First-principles data

| formula | symmetry | system | experiment | functional | result |
|---|---|---|---|---|---|
| cubic TaW₂Ru | F4̄3m, no. 216 | - | - | DFT-LDA | K_0 308 GPa |
| orthorhombic V₆MoW₃ | Amm2, no. 38 | - | - | DFT (PBEsol) | density of states within about 0.4 eV of the Fermi energy 1.035 states/eV per atom; ω_max(Γ) of the simulation cell 300.8 cm^-1; mixing enthalpy with respect to I4/mmm V₃W₂ and I4/mmm V₃Mo₂ 1.095 meV atom⁻¹ |
| zinc-blende CdSe | - | (110) in-plane biaxial strain of +2.4% | unstrained CdSe (zincblende, F-43m): band gap = 1.7 eV (300 K) | DFT (PBEsol) | theoretical energy gap 0.26 eV |
| rhombohedral ZnSnF₆ | R3̄, no. 148 | - | - | DFT-LDA | theoretical direct band gap 3.691 eV |
| tetragonal Ti₃Pt₂Ga | P4/mmm, no. 123 | - | - | PET-OMAD-S (machine-learned potential) | formation energy per atom -0.79 eV per atom |
| β-SrCN₂ | - | 2 GPa | SrCN2 (R-3m) at ambient pressure: volume = 17.12 Å³/atom (293 K, diffraction) | DFT (PBEsol) | average volume per atom 16.4 A^3/atom |
| orthorhombic RhNiCu₂ | Pmm2, no. 25 | - | - | DFT (PBEsol) | orientationally averaged unscreened plasma frequency 4.821 eV; ⟨ρλ⟩ (orientational average) 7.199 10⁻¹⁶ Ω m²; Poisson's ratio (Voigt–Reuss–Hill average) 0.333; longitudinal acoustic velocity (polycrystalline average) 5.411 km/s; shear sound speed (polycrystalline) 2.711 km/s; Θ_D (elastic) 398.0 K |
| Cu2SiSe3 | Cmc21 | - | - | PET-OMat-S (machine-learned potential) | formation energy per atom -0.28 eV per atom |
| MgZr3Au2NiAl2 | Amm2 | - | - | r2SCAN meta-GGA | electron-phonon coupling parameter 0.483; average distance an electron travels between collisions at 300 K 3.104 nm |
| InTlAl3Sb5 | Imm2 | - | - | DFT-LDA | average volume per atom 30.7 A^3/atom |
| triclinic Ti₂S₄Br₃Cl | P1, no. 1 | at the lattice parameters of Hf₂S₄Br₃Cl | - | rVV10 | theoretical direct band gap 0.833 eV |
| monoclinic FeCo₃Pt₂ | P2/m, no. 10 | - | - | DFT (PBEsol) | average volume per atom 12.3 A^3/atom |
| β-MoGe₂ | I4/mmm, no. 139 | uniaxial strain ∥ [001]: -1.6% | unstrained MoGe2 (Pnma): volume = 15.65 Å³/atom (diffraction) | DFT (PBEsol) | average volume per atom 14.7 A^3/atom |
| orthorhombic Li₂MgBr₂Cl₂ | Cmmm, no. 65 | - | - | r2SCAN+D3(BJ)-ATM | average volume per atom 21.0 A^3/atom |
| hexagonal CsBeSb | P6̄m2, no. 187 | - | - | DFT (PBEsol) | theoretical energy gap 0.64 eV |
| tetragonal Pd₆Au₂CdAg₃ | I4mm, no. 107 | - | - | r2SCAN+rVV10 | formation energy per atom -0.15 eV per atom |